| crystal | space group | case | theory | volume per atom [Å^3/atom] | lab value |
|---|---|---|---|---|---|
| MnIrCoSn | F-43m, #216 | - | MACE-MPA-0 (machine-learned potential) | 14.8 | - |
| Mo$_{2}$S$_{3}$ | P2$_{1}$/m, #11 | +1.5% uniaxial strain parallel to [010] | PET-OMat-S (machine-learned potential) | 16.8 | unstrained Mo2S3 (P21/m): volume = 16.48 Å³/atom (diffraction) |
| PbZnTe2 | R-3m | at 1.5 GPa | r2SCAN meta-GGA | 28.0 | - |
| LaZrN2 | R-3m | +1.5% biaxial strain in the (0001) plane | PET-MAD-S 1.6 (machine-learned potential) | 14.9 | - |
| Ge2STe | R3m | -1.5% biaxial strain in the (0001) plane | optB86b-vdW | 23.5 | - |
| CoGa$_{2}$O$_{6}$ | Pnnm, #58 | ferromagnetic | r2SCAN meta-GGA | 10.2 | - |
| Ba$_{3}$CaLa$_{2}$N$_{4}$ | Pm, #6 | pressure: 4.5 GPa | DFT (PBEsol) | 22.3 | - |
| Mo$_{2}$CrRuN$_{4}$ | P-3m1, #164 | P-3m1 configuration, 9% heteroatomic pairs | r2SCAN+rVV10 | 9.5 | - |
| MgMn$_{2}$NbO$_{6}$ | P1, #1 | - | CHGNet 0.3.0 (machine-learned potential) | 11.5 | - |
| RuCoNiSi$_{6}$ | Imm2, #44 | pressure: 9 GPa | DFT (PBEsol) | 12.8 | - |
| NbMoPtAl$_{5}$ | Pmm2, #25 | - | PET-OMAD-S (machine-learned potential) | 15.2 | - |
| Pb2SnZnS4 | Pm | - | PET-OMAD-S (machine-learned potential) | 26.9 | - |